According to DFT-HSE06, chalcopyrite CuGaSe2 (ε_biax = -1.5% in the (001) plane) has a calculated minimum direct band gap of 1.202 eV. Experiment gives unstrained CuGaSe2 (chalcopyrite, I-42d) a band gap of 1.68 eV.
At the DFT-PBE level, W6Cr7 [R-3m] ((0001) plane strained biaxially by +1.5%, remaining dimensions unchanged) shows a mean distance to the closest neighbouring atom of 2.550 angstrom, a d_min(Cr–first shell) of 2.429 angstrom and a longest Cr–neighbour distance in the first coordination sphere of 2.898 angstrom.
At the DFT-PBE level, Co2Ge [Pnma] shows a lattice constant a of 5.038 angstrom, a b-axis lattice constant of 3.836 angstrom, a cell parameter along the c axis of 7.214 angstrom, a density ρ of 9.078 g cm⁻³, a mean distance to the closest neighbouring atom of 2.374 angstrom and a d_min(Co–first shell) of 2.353 angstrom. In the lab, it shows a = 5.02, b = 3.82, c = 7.26 Å (orthorhombic Co2Si-type, XRD, on the paper's own axes). In the lab, Co2Ge (hexagonal, P63/mmc) shows a density of 8.91 g/cm³ (theoretical).
At the MS2 level, InAlAsSb [P3m1] (remark: doubtful: it includes the strain energy of another functional's geometry) shows a heat of formation of -0.24 eV atom⁻¹.
According to DFT-PBEsol, Be2TaVC2 [P-6m2] ((10-10) plane strained biaxially by +1.5%, remaining dimensions unchanged) has a DOS within ~0.2 eV of EF of 0.497 states/eV per atom, an E_strain of 6.370 meV per atom and a mean in-plane stress (negative in compression) of 8.549 GPa.
At the DFT-PBE level, MgCd2ZnO4 [P3m1] shows a cell volume per atom of 14.5 Å3/atom.
At the DFT-r2SCAN level, a sheet of BiI3 shows an average electron effective mass of 0.48 m_e.
According to PET-OMat-S (machine-learned potential), Ge5C3 [P-43m] has a heat of formation of 0.57 eV atom⁻¹.
According to PBE+D3(BJ), BiSbTe4 [P-6m2] has a DOS within ~0.2 eV of EF of 0.700 states/eV per atom.
At the WC level, CoAg [R-3m] shows a DOS within ~0.2 eV of EF of 1.064 states/eV per atom, a mean magnitude of the group velocity on the Fermi surface of 3.384 10⁵ m/s, a spin polarisation near the Fermi level of -71.84 % and a largest single-site spin moment (m_max) of 1.861 Bohr magnetons.
According to CHGNet 0.3.0 (machine-learned potential), Ta4MoC5 [R-3m] has a cell volume per atom of 11.1 Å3/atom.
According to PET-MAD-S 1.6 (machine-learned potential), SrCaSi [Pnma] (ε_biax = +1% in the (001) plane) has a cell volume per atom of 30.6 Å3/atom. As measured, unstrained SrCaSi (Pnma) has a volume of 30.63 Å³/atom (diffraction).
According to DFT-r2SCAN, Sr2PbSnO6 [I4/m] (at 6 GPa) (remark: doubtful) has an average electron effective mass of 0.30 m_e.
According to LAK, SnZr2CGe2 [I-4m2] (-3% biaxial strain in the (001) plane) has a DOS within ~0.2 eV of EF of 0.412 states/eV per atom and a mean in-plane stress (negative in compression) of -2.366 GPa.
According to PBE+U, Rb2Mn3GeF12 [R-3m] has a heat of formation of -2.97 eV atom⁻¹.
At the DFT-r2SCAN level, PtCu2Al3 [Fmm2] (at 1.5 GPa) shows a DOS within ~0.2 eV of EF of 0.326 states/eV per atom.